Simulation summary

[r2SCAN+U, scaled to measurement] hexagonal zinc metatitanate: Mn²⁺ luminescence energy from r2SCAN+U = 1.74 eV
[r2SCAN+rVV10] CsBi2CuSe4 in Cmc21: calculated bandgap = 0.55 eV
[DFT-HSE06] SmPaO4 in R-3m (remark: 4f levels left out): calculated bandgap = 5.02 eV
[r2SCAN+rVV10] MgAl6TcSi16O40(O2)4 in P1: bulk modulus B = 60 GPa
[an optimally tuned hybrid (PBE-based, with a spin-orbit correction)] Mg2SeS in R-3m: calculated lowest direct band gap minus fundamental band gap from the optimally tuned hybrid = 0.95 eV
[a learned potential, on a structure that the potential relaxed and DFT didn't] Na5ScO4 in Pmmn: equilibrium volume V_0 from ML force field relaxation only (no DFT relaxation) = 14.90 Å3/atom, ΔE_f with both energy and relaxation from an ML potential instead of DFT = -2.096 eV per atom, machine-learned force field energy above the hull of competing phases (MLFF-optimised geometry, not optimised by DFT) = 37 meV/atom
[DFT-r2SCAN] Cd3Zn7Al4Se15 in Cm, neutral vacancy on the cadmium sublattice, cadmium chemical potential at its upper limit: formation energy = 0.15 eV
[DFT-r2SCAN] Y7AlTcSi7O28 in P1, (001) surface: γ_surf = 1.09 J m-2
[G₀W₀@r2SCAN (with r2SCAN's spin-orbit coupling added)] NaBeAlTe3 in Cc: calculated min. direct gap (G0W0, incl. SOC) = 3.69 eV, calculated energy difference between the lowest direct and fundamental quasiparticle gaps (G₀W₀ including spin–orbit coupling) = 0.17 eV
[DFT-r2SCAN] (201) Ag8CdAl6TcF32 surface in P-1 (remark: perhaps lowered by a distortion): γ_surf = 0.46 J m-2
[DFT-r2SCAN] TaPd in P4/nmm: bulk modulus B = 221 GPa
[DFT-r2SCAN] 1T-tantalum(IV) selenide in P-3m1: density = 8.07 g cm⁻³, E_compound − E_competing phases = 34 meV/atom, cohesive energy (E_coh) = 5.25 eV per atom, DOS(E_F) = 0.56 per eV per atom [measured: density 8.569 g/cm³ (1T)]
[band alignment (HSE06, as a correction to r2SCAN)] (10-1) NaSrCu2ScZrSe6 surface in P21, against: TiO2 (remark: about 1.8 eV more on a face of like energy): conduction-band discontinuity ΔE_c with respect to rutile TiO2 (HSE06) = 1.38 eV
[DFT-r2SCAN] MoO3 in P-62m, (11-20) surface: γ_surf = 0.50 J m-2
[r2SCAN+U] BiCoGeO5 in Pbam, neutral vacancy on the oxygen sublattice, oxygen chemical potential at its upper limit: formation energy = 2.57 eV
[DFT-HSE06] HgZn7Sb16F64 in C2/m: calculated bandgap = 4.50 eV
[DFT-HSE06] InO(NO3) in P21/c: calculated smallest direct gap = 4.06 eV, calculated E_g (with SOC) = 4.06 eV
[DFT-r2SCAN] LiMn2Si2Te6 in R-3: site magnetic moment (max.) = 4.36 μB, μ_0M = 0.33 T, abs((N_↑ − N_↓)/(N_↑ + N_↓)) at E_F = 100 %, ferromagnetic stabilization energy relative to the lowest competing magnetic order = 9 meV per magnetic atom
[r2SCAN+U+V (U and V by linear response)] Ba2CrS4 in Pnma, element: Cr: highest r2SCAN+U+V on-site magnetic moment = 2.35 μB
[DFT-r2SCAN] ferrous tantalate (FeTa2O6) in P42/mnm: volume = 11.5 Å3/atom [measured: volume 11.58 Å³/atom (diffraction)]
[r2SCAN+rVV10] NaMg23ON7F24 in P4mm: bulk modulus B = 118 GPa
[DFT-r2SCAN] MgPdTeO6 in P312: r2SCAN electronic dielectric constant = 5.07
[DFT-r2SCAN] ordered Hf0.5Ti0.5Rh in I4/mmm: magnetization M = 0.00 μB per atom
[DFT-r2SCAN] γ-Ni31Si12: density = 7.82 g cm⁻³, E_compound − E_competing phases = 2 meV/atom, cohesive energy (E_coh) = 5.12 eV per atom, DOS(E_F) = 0.57 per eV per atom [measured: density 7.56 g/cm³ (hexagonal, calculated from X-ray lattice constants)]
[DFT-r2SCAN] Sc4ZrC4 in I4/m (remark: the magnetic order is undecided): site magnetic moment (max.) = 0.10 μB, μ_0M = 0.07 T, abs((N_↑ − N_↓)/(N_↑ + N_↓)) at E_F = 14 %
[DFT-r2SCAN] (100) PbHf4Zr3O16 surface in P1 (remark: may be polar): γ_surf = 1.39 J m-2
[r2SCAN+rVV10] Ta2Mo2O11 in C2/m: volume = 12.9 Å3/atom
[r2SCAN+rVV10] Cu5C3N in P3m1: magnetization M = 0.00 μB per atom
[r2SCAN+rVV10] Sr2Ni in P-3m1: magnetization M = 0.00 μB per atom
[DFT-HSE06] CsKSi2 in R3: calculated bandgap = 1.81 eV
[DFT-r2SCAN] MgTi2B6 in C2/m: E_form = -0.79 eV per atom
[r2SCAN+rVV10] Zr6AuBi2 in P-62m, face: (0 0 1): mean surface energy of the equilibrium morphology = 1.71 J m-2, proportion of the equilibrium particle surface occupied by the dominant facet type = 40 %, ECS flatness = 1, Wulff shape elongation = 1.02, equilibrium morphology sphericity = 0.97, formation energy at a particle size of 5 nm = -0.176 eV per atom